compound, symmetry, system, theory, calculated smallest direct gap [eV], measured
Sb₂S₃, -, "2D form, in the Sb₂Se₃ lattice", LDA, 0.754, -
ordered GaSe₀.₅S₀.₅, P6₃mc, +2% [11̄00] uniaxial strain, GW (G0W0@PBEsol), 1.899, -
ordered AlP₀.₅As₀.₅, P3m1, -, GW (G0W0@PBEsol), 2.526, -
In3AlP4, R3m, -, PBEsol, 0.991, "In3AlP4 (alloy, P63mc): band gap 2.05 eV (nanostructure, 300 K, cathodoluminescence)"